compound, symmetry, functional, K_0 [GPa], measured
PdY₂, "Pnma, no. 62", PBEsol, 67, -
NaBiTeS, P21/m, r2SCAN+rVV10, 39, -
SrTcO3, Pnma, r²SCAN, 187, -
RhCoTlO₄, "Pmmn, no. 59", r²SCAN, 89, -
CrGa₂S₄, "C2/m, no. 12", r2SCAN+rVV10, 41, -
TaW2, Cmcm, r²SCAN, 280, -
Y4Ni3Ge, Pmm2, r²SCAN, 80, -
Cu₂Pd₅Ge, "Pbam, no. 55", r²SCAN, 173, -
TiPt₂O₆, "P4₂/mnm, no. 136", r²SCAN, 257, -
Bi₂Sr₂O₅, "Pnma, no. 62", r²SCAN, 50, -
Hg₆Zr₁₃N₈, "P3̄m1, no. 164", r²SCAN, 153, -
Ca6Bi2S9, C2/c, r²SCAN, 56, -
AlCuRu₈, "P2/m, no. 10", r²SCAN, 278, -
kesterite SnBeCu₂Se₄, -, r2SCAN+rVV10, 71, -
FePd3, P-3m1, r²SCAN, 179, "FePd3 (atomically ordered cubic (Cu3Au type), Pm-3m): bulk modulus = 183 GPa (high-pressure powder neutron diffraction)"
MoW₃Pd₂Zn₂S₁₆, "Cmm2, no. 35", r2SCAN+rVV10, 17, -